Simulation summary

According to r2SCAN+U, tavorite LiFe(PO4)(OH) has an atomic volume of 9.7 Å³ per atom. Experimentally, it has a volume of 9.71 Å³/atom (293 K, diffraction).

According to r2SCAN+rVV10, rhombohedral Sb2Se3 (R-3m) has an atomic volume of 27.2 Å³ per atom. Experiment gives Sb2Se3 (Pnma) a volume of 26.92 Å³/atom (diffraction).

At the DFT (r2SCAN) level, CeYbS3 (Cmcm) shows an atomic volume of 23.3 Å³ per atom. In experiments on CeYbS3 (Pnma), the volume is 22.73 Å³/atom (193 K, diffraction).

At the r2SCAN+U level, TmCrO4 (I4122) shows an atomic volume of 12.7 Å³ per atom. In experiments on TmCrO4 (I41/amd), the volume is 12.74 Å³/atom (diffraction).

According to DFT (r2SCAN), Pt2AuGa (P4/mmm) has an atomic volume of 15.5 Å³ per atom.

At the DFT (r2SCAN) level, Bi3TeO7 (C2221) shows an atomic volume of 15.3 Å³ per atom.

At the r2SCAN+rVV10 level, PrBr3 (P63/m) shows an atomic volume of 30.3 Å³ per atom. In the lab, PrBr3 (P63/m) shows a volume of 29.59 Å³/atom (diffraction).

According to DFT (r2SCAN), CaReO4Cl·2H2O (Cmcm) has an atomic volume of 12.8 Å³ per atom. Measurements on it find a volume of 12.69 Å³/atom (85 K, diffraction).

At the r2SCAN+U level, Na2TiCl4 (Pbam) shows an atomic volume of 22.9 Å³ per atom. As measured, it has a volume of 22.92 Å³/atom (diffraction).

At the DFT (r2SCAN) level, LiTaSiO5 (C2/c) shows an atomic volume of 11.9 Å³ per atom. Measurements on LiTaSiO5 (P21/c) find a volume of 11.91 Å³/atom (diffraction).

According to DFT (r2SCAN), Cs3B6H12Se4Br (P63mc) has an atomic volume of 17.0 Å³ per atom.

According to r2SCAN+U, CaFeTeO6 (P312) has an atomic volume of 12.7 Å³ per atom.

According to r2SCAN+rVV10, MgCd4Te5 (I-4m2) has an atomic volume of 34.4 Å³ per atom.

At the DFT (r2SCAN) level, BiCdS2Br (C2/m) shows an atomic volume of 25.4 Å³ per atom. Experiment gives it a volume of 24.94 Å³/atom (293 K, diffraction).

At the DFT (r2SCAN) level, monazite-type BiPO4 shows an atomic volume of 12.4 Å³ per atom. As measured, BiPO4 (P21/m) has a volume of 13.44 Å³/atom (diffraction).

At the DFT (r2SCAN) level, LiYbW2O8 (P2/c) shows an atomic volume of 11.9 Å³ per atom. Experiment gives it a volume of 11.82 Å³/atom (diffraction).

According to DFT (r2SCAN), GaTaF6 (Fm-3m) has an atomic volume of 23.2 Å³ per atom.

According to DFT (r2SCAN), Ga2IrO6 (Pnnm) has an atomic volume of 10.7 Å³ per atom.

According to r2SCAN+rVV10, 6H-CdI2 (P3m1) has an atomic volume of 35.9 Å³ per atom. As measured, CdI2 (R-3m) has a volume of 35.47 Å³/atom (diffraction).

According to DFT (r2SCAN), Ba2NdRuO6 (C2/m) has an atomic volume of 15.4 Å³ per atom.

According to r2SCAN+U, Ba2FeO4 (P21/c) has an atomic volume of 17.0 Å³ per atom.

At the DFT (r2SCAN) level, MnGaAl3 (Imma) shows an atomic volume of 15.8 Å³ per atom.

According to DFT (r2SCAN), Chevrel phase CeMo6S8 has an atomic volume of 18.6 Å³ per atom.

According to r2SCAN+rVV10, Sn(PF6)F (P1) has an atomic volume of 12.3 Å³ per atom.